First-principles data

Compound & Symmetry & System & Functional & Remark & Volume [Å³/atom] & experiment \\
\hline
hexagonal zinc sulfide & - & started as wurtzite & optPBE-vdW & - & 20.5 & volume = 19.81 Å³/atom (diffraction) \\
cubic Fe$_6$Al$_2$O & Fm$\bar{3}$m, #225 & - & DFT-r2SCAN & doubtful & 12.1 & - \\
trigonal Co$_2$Cu$_3$In$_5$ & P3m1, #156 & - & SevenNet-l3i5 (machine-learned potential) & doubtful: it relaxed to a cell whose proportions differ from the given one's by over 8% & 18.5 & - \\
monoclinic CoCu$_2$Sn$_4$ & C2/m, #12 & - & PET-OMat-S (machine-learned potential) & - & 19.2 & - \\